Simulation summary

compound, space group, functional, result, expt.
Bi1 Br4 In1, I4_1/a, HSE06, calculated lowest direct bandgap 2.54 eV, -
C2 Li2 O4, C2/m, r2SCAN, volume 10.3 Å³ per atom, -
As1 Cd1 Na1, P6_3/mmc, r2SCAN, volume 24.3 Å³ per atom, As1 Cd1 Na1 (Pnma): volume 22.71 Å³/atom (diffraction)
ordered ZrI0.5Br1.5, Pm, r²SCAN+rVV10, total magnetic moment per atom 0.00 μ_B/atom, -
Br6 Li1 Mn1 Ti1, P-1, r²SCAN+U+rVV10, calculated lowest direct bandgap 1.81 eV, -
Mg1 O4 Tl2, Fd-3m, HSE06, calculated lowest direct bandgap 1.70 eV, -
B4 S1 Sn1 Ti4, R3m, r2SCAN, mass density 5.36 g/cm^3; cohesive energy 5.98 eV atom⁻¹; density of states at the Fermi energy 0.38 per eV per atom, -
Ce1 Ni2 Sb2, P4/nmm, PBE, maximum magnetic moment on an individual atom 0.77 μB; Js 0.00 T; magnitude of the spin polarization at the Fermi level 0.0 %; FM stabilisation energy against the most favourable competing order -6 meV per magnetic atom, -